Calculations on orthorhombic CdZr₆N₄ (cadmium zirconium nitride) (space group Cmcm, No. 63) with r2SCAN+rVV10 yield a mass density of 7.35 g/cm3, an energy relative to competing phases of 59 meV atom⁻¹, an energy of cohesion of 6.61 eV per atom and a DOS at E_F of 0.35 per eV per atom.
With DFT-r2SCAN, we obtain for the (110) facet of orthorhombic tricobalt boride (Co₃B) (space group Pnma, No. 62) (remark: on (110), O next to Co, H to B and Co) a dissociation barrier of adsorbed H₂O (r2SCAN) of 0.99 eV, a r2SCAN E_act for surface dissociation of H₂O (gas-phase initial state) of 0.23 eV, an E_FS(H₂O dissociation, adjacent fragments, r²SCAN) of -0.60 eV and a TS energy for H₂O bond scission calculated with the r2SCAN meta-GGA of 0.233 eV.
With DFT-r2SCAN, we obtain for monoclinic Hf₅ZrN₅ (hafnium zirconium nitride) (space group C2/m, No. 12) a mass density of 12.53 g/cm3, an energy relative to competing phases of 49 meV atom⁻¹, an energy of cohesion of 7.33 eV per atom and a DOS at E_F of 0.30 per eV per atom.
With RPBE, we obtain for rhombohedral Zr₂GeTe(01-15) (space group R3m, No. 160) a non-dissociative N₂ adsorption energy with the RPBE functional of -0.61 eV.
Calculations on GdMg (space group P4/mmm) with DFT-r2SCAN yield a cell volume per atom of 28 Å³ per atom. Measurements on GdMg (Pm-3m) find a volume of 27.96 Å³/atom (diffraction).
With DFT-r2SCAN, we obtain for triclinic SrNiHf₇O₁₆ (strontium nickel hafnium oxide) (space group P1, No. 1) a calculated E_g of 1.7 eV.
With DFT-r2SCAN, we obtain for the (11-20) facet of hexagonal barium magnesium tantalate (Ba₃MgTa₂O₉) (space group P6₃/mmc, No. 194) (remark: may be polar) a surface energy per unit area of 2.6 J m⁻².
Calculations on the (101) facet of tetragonal Ti₅GaSb₂ (titanium gallium antimonide) (space group I4/mcm, No. 140) with DFT-r2SCAN yield an electron work function of 3.8 eV.
With HSEsol, we obtain for trigonal La₂SbH₃ (space group P-3m1, No. 164) a formation energy of -1.0 eV per atom.
With an optimally tuned hybrid (PBE-based), we obtain for monoclinic Cu₂Al₂TeS₃ (space group C2, No. 5) a tuned percentage of short-range HF exchange of 25.8 % and a Wannier spread Ω of the orbital used for tuning of 4.74 Å².
With DFT-HSE06, we obtain for orthorhombic ScAlN₂ (scandium aluminum nitride) (space group Pna2₁, No. 33) a calculated E_g of 4.3 eV.
Calculations on the (201) surface of La5Pt4 (space group C2/m) with DFT-r2SCAN yield an electron work function of 2.8 eV.